First-principles data

* InGa2Al4N7 (R3m): HSE06 hybrid DFT theoretical smallest direct gap 2.494 eV
* PbCO3 (Pmmn): DFT-LDA theoretical smallest direct gap 3.182 eV [experimental value: PbCO3 (Pnma): band gap = 4.4 eV]
* Cd2ZnS2Se (P3m1), pressure: 4.5 GPa: HSE06@PBE theoretical smallest direct gap 1.667 eV
* LiBr (Pm-3m): DFT (PBEsol) theoretical smallest direct gap 3.733 eV [experimental value: LiBr (NaCl structure, Fm-3m): band gap = 7.95 eV]
* C8H7SbO2 (P21): HSE06+D3(BJ) theoretical smallest direct gap 3.299 eV
* C2HgN2O2 (Cmce), at 1.5 GPa: HSE06+D3 theoretical smallest direct gap 5.025 eV [experimental value: C2HgN2O2 (Cmce) at ambient pressure: optical gap = 4.4 eV (optical measurement)]
* Sr4In6O12S (I-43m): HSE06 hybrid DFT theoretical smallest direct gap 2.744 eV
* LiAg2PCl6 (R3), ε_biax = -3% in the (0001) plane: rev-vdW-DF2 theoretical smallest direct gap 2.674 eV
* Y2CuAgSe4 (Pm), +2.4% biaxial strain in the (001) plane, other dimensions held: HSE06 hybrid DFT theoretical smallest direct gap 2.355 eV
* NbSI2 (C2), on the lattice of NbSBr2: HSE06+D3 theoretical smallest direct gap 1.727 eV
* NbVO5 (Cc), +2% [010] uniaxial strain: DFT (PBEsol) theoretical smallest direct gap 2.148 eV
* VNO2F6 (Cmmm): r2SCAN+D3(BJ) theoretical smallest direct gap 3.506 eV
* XeC2O4F2 (C2/m), -4.5% biaxial strain in the (100) plane: HSE06+D3(BJ) theoretical smallest direct gap 5.465 eV, mean in-plane stress, positive in tension -0.455 GPa
* C6H8O5 (P2/c), pressure: 3 GPa: M11-L theoretical smallest direct gap 3.317 eV
* C2H4Sb4 (Cc): evGW0@r2SCAN theoretical smallest direct gap 2.360 eV
* SrInGaO4 (Imma): optB88-vdW theoretical smallest direct gap 1.898 eV
* C10H6F6N2O2 (P-1), pressure: 2 GPa: HSE06+D3(BJ) theoretical smallest direct gap 4.203 eV, hole mass (harmonic mean over directions) 3.722 m_e
* Ag2MgZrSeS3 (Pm): TASK theoretical smallest direct gap 1.617 eV
* C5As4 (R3c): HSE06 hybrid DFT theoretical smallest direct gap 2.713 eV
* ordered In0.2Ga0.8N (Cm): SCAN0 theoretical smallest direct gap 3.074 eV [experimental value: In0.2Ga0.8N (alloy, P63mc): band gap = 2.4 eV (film, 298 K, n-type, corrected for Fermi energy using interpolated electron mass, resonant Raman scattering)]
* NaLaIn2I6 (R3), -1.5% uniaxial strain along [0001]: HSE06 hybrid DFT theoretical smallest direct gap 3.556 eV, hole mass (harmonic mean over directions) 1.272 m_e, energy relative to the unstrained cell 0.305 meV/atom, uniaxial stress, positive in tension -0.120 GPa
* Sc4Te3S4 (C2/m): r2SCAN meta-GGA theoretical smallest direct gap 1.232 eV
* Pb2Zr3O8 (C2/m), ε_biax = +1.5% in the (010) plane: r2SCAN meta-GGA theoretical smallest direct gap 3.731 eV
* Mg2GeSe4 (Fd-3m): HSE06 hybrid DFT theoretical smallest direct gap 0.185 eV [experimental value: Mg2GeSe4 (orthorhombic, Pnma): band gap = 2.02 eV (single crystal)]